First-principles data

DFT-PBE run on alpha-Ti finished: volume = 17.4 Å³/atom; vs experiment: volume 17.66 Å³/atom (diffraction)
PET-OMAD-S (machine-learned potential) run on LuIn3 (Pm-3m) finished: formation energy = -0.37 eV/atom
DFT (LDA) run on TiAg2In (Fm-3m) finished: volume = 16.9 Å³/atom
PBEsol+D3(BJ) run on MgCdSe2 (P3m1) finished: volume = 26.4 Å³/atom
DFT (LDA) run on AuCu (P4/mmm), constrained to the NiCu lattice finished: density of states within about 0.2 eV of the Fermi level = 0.184 states/eV per atom, mean Fermi velocity = 13.73 10⁵ m/s
DFT-r2SCAN run on SnSi3 (Fmm2) finished: formation energy = 0.21 eV/atom
DFT (LDA) run on MgNi2Sb (Fm-3m) (remark: doubtful: differences from other cells or methods may come from unequal k-meshes, smearings or other settings) finished: shear modulus (Hill average) = 50.19 GPa, Young's modulus (Hill average) = 134.6 GPa, elastic constant C11 = 174.3 GPa, elastic constant C12 = 124.8 GPa, elastic constant C44 = 80.18 GPa
DFT-PBEsol run on B1 BaSe, -1% equibiaxial strain in (001) finished: shear modulus (Hill average) = 23.44 GPa, Young's modulus (Hill average) = 59.64 GPa, energy relative to the unstrained cell = 2.595 meV/atom, mean in-plane stress, positive in tension = -1.109 GPa, Poisson's ratio (Hill average) = 0.272
DFT-r2SCAN run on TiO (P63/mmc) finished: theoretical band gap = 0.00 eV
rSCAN run on rock-salt BaS (Fm-3m), at p = 6 GPa finished: theoretical smallest direct gap = 2.369 eV; vs experiment: BaS (NaCl structure, Fm-3m) at ambient pressure: smallest direct gap 3.94 eV (2 K, at X)
PET-OMAD-S (machine-learned potential) run on SnGe4Si (I-4m2) finished: lowest optical phonon at the zone centre (negative if imaginary) = 53.94 cm⁻¹
DFT-PBEsol run on TiSiC2 (P3m1), uniaxially strained by +1.5% along [11-20] finished: volume = 11.5 Å³/atom
DFT-r2SCAN run on HfTaVC2 (R3m) (remark: without LO-TO splitting) finished: highest zone-center phonon frequency = 664 cm-1
DFT-PBEsol run on Ag2CuSn (I-4m2) finished: formation energy = 0.04 eV/atom
DFT-PBE run on body-centered cubic W finished: volume = 16.1 Å³/atom; vs experiment: volume 15.85 Å³/atom (diffraction)
DFT-PBE run on rock-salt MgO, uniaxially strained by +0.8% along [001] finished: mean electron effective mass = 0.35 m_e
DFT-r2SCAN run on Mg2GeO4 (Fd-3m) finished: hole mass (harmonic mean over directions) = 0.977 m_e
DFT-PBEsol run on ceria (CeO2), -1% equibiaxial strain in (001) finished: volume = 12.9 Å³/atom; vs experiment: unstrained CeO2 (Fm-3m): volume 13.18 Å³/atom (298 K, diffraction)
MACE-MPA-0 (machine-learned potential) run on B2 MgLa (Pm-3m) finished: volume = 31.2 Å³/atom; vs experiment: volume 31.17 Å³/atom (diffraction)
DFT-PBEsol run on α-LiIO3 finished: theoretical band gap = 3.30 eV; vs experiment: band gap 4.37 eV (298 K)
PET-MAD-S 1.6 (machine-learned potential) run on PtAg (P4/mmm) finished: shear modulus (Hill average) = 36.84 GPa, Young's modulus (Hill average) = 102.2 GPa, elastic constant C11 = 238.6 GPa, elastic constant C12 = 99.72 GPa, elastic constant C13 = 129.9 GPa, elastic constant C33 = 168.7 GPa
GFN1-xTB (tight binding) run on wurtzite BP (P63mc), +0.8% equibiaxial strain in (11-20) finished: theoretical band gap = 2.47 eV; vs experiment: unstrained BP (zinc blende, F-43m): band gap 2.0 eV
DFT-PBE run on ZrSiC2 (R3m), +0.75% uniaxial strain along [0001] finished: hole mass (harmonic mean over directions) = 0.761 m_e
DFT-r2SCAN run on LaNiBN (P4/nmm) finished: formation energy = -1.04 eV/atom